Simulation summary

Task: estimate the r2SCAN result for monoclinic La₄Pt₂Au in C2/c.
Answer: formation enthalpy -0.99 eV per atom

Q: What does HSE06 give for α-phosphorus(V) nitride in C2/c?
A: The optical dielectric constant is 3.65, the wavenumber of the lowest optical phonon at the Γ point is 82 cm^-1 and the highest optical phonon frequency for q → 0 including the nonanalytic term is 1555 cm^-1.

Q: What does PBEsol, from the optical spectrum give for SrMgSi3 in I4mm (wavelength: 300, thickness: 10)?
A: The plasma frequency ω_p of the free electrons is 6.21 eV.

Q: What does r2SCAN give for hexagonal LiPd₃Sn₂ in P6/mmm?
A: The ρ_calc is 7.90 g/cm3, the signed distance to the hull of all other phases (positive above) is 100 meV/atom, the atomisation energy per atom is 3.90 eV per atom and the density of states at the Fermi energy is 0.45 per eV per atom.

Task: estimate the PBEsol result for Li2AuAl3 in P3m1.
Answer: mean atomic volume 15.6 Å^3/atom

Q: What does r2SCAN+rVV10 with independent particles and G0W0's gap, where absorption reaches 1 per μm give for trigonal In₂TaBrF₆ in P-3?
A: The E(α = 1 μm⁻¹) is 4.08 eV.

Task: estimate the r2SCAN result for α″-Fe₈N.
Answer: formation enthalpy -0.06 eV per atom
Measurements on Fe8N (phase not stated) find a formation enthalpy of -11.286 kJ/mol (298 K).

Task: estimate the r2SCAN result for wurtzite copper monochloride.
Answer: mean atomic volume 19.2 Å^3/atom
In the lab, it shows a volume of 21.25 Å³/atom (diffraction).

Task: estimate the r2SCAN result for tetragonal ZrFe₂Si₂ in I4/mmm.
Answer: solar absorptance of a flat surface 44 %, visible light transmittance of a film 200 nm thick 0.0 %, R(633 nm) 58 %, plasmonic figure of merit −ε′/ε″ at 633 nm 0.00 and reflectance contrast between polarisations at 633 nm 5 points

Task: estimate the r2SCAN+rVV10 result for trigonal Pt₂AgH in P-3m1.
Answer: total magnetic moment per atom 0.00 μB per atom

Q: What does r2SCAN+rVV10 give for cubic bismuth arsenide in Fm-3m?
A: The formation enthalpy is 0.01 eV per atom.

Q: What does r2SCAN give for cubic HgZn in P2₁3?
A: The mean atomic volume is 19.2 Å^3/atom.